1. monoclinic Cd2Mn3O8 (cadmium manganese oxide) (C2/m), pH: 14, window: potential: a Pourbaix diagram (r²SCAN, with tabulated energies of ions and oxides) highest energy above the Pourbaix hull at pH 14 for potentials from 0.6 to 1.5 V 0.08 eV/atom, peak proportion of atoms other than oxygen and hydrogen passing into solution or the gas phase in the 0.6 to 1.5 V window at pH 14 100 %, Pilling–Bedworth ratio for the O-containing solids formed at the material's least stable point from 0.6 to 1.5 V at pH 14 0.0, cathodic stability limit in aqueous solution at pH 14 0.85 V, upper bound of the Pourbaix stability window at pH 14 1.38 V